DFT results

Zn2CdSb2P4 (P-42m)
functional: DFT (r2SCAN)
E_f: 0.17 eV per atom

TaNb2P3 (Cc)
functional: WC
remark: doubtful: it includes the strain energy of another functional's geometry
E_f: -1.07 eV per atom

NiAs-type CrSb
functional: DFT (r2SCAN)
remark: doubtful: it includes the strain energy of another functional's geometry
E_f: -0.10 eV per atom
experiment: formation enthalpy -6 kJ/mol (give or take 0.028, at 298 K, by direct synthesis calorimetry)

BAs (P6₃/mmc), two-dimensional structure, 1 ML
functional: rev-vdW-DF2
remark: doubtful
E_f: 0.52 eV per atom

Na₃AgTa₂Sb₂O₁₂ (R3)
functional: DFT-PBE
E_f: -1.95 eV per atom

CdTiO3 (R32)
functional: DFT-PBEsol
E_f: -2.28 eV per atom
experiment: CdTiO3 (hexagonal, R-3): formation enthalpy -1186.6 kJ/mol (298 K)

Ga₂AlInO₆ (R3)
functional: DFT-PBEsol
E_f: -2.12 eV per atom

AlBAsSb (R3m)
functional: SevenNet-0 (machine-learned potential)
remark: doubtful: it relaxed to a cell whose proportions differ from the given one's by over 8%
E_f: 0.18 eV per atom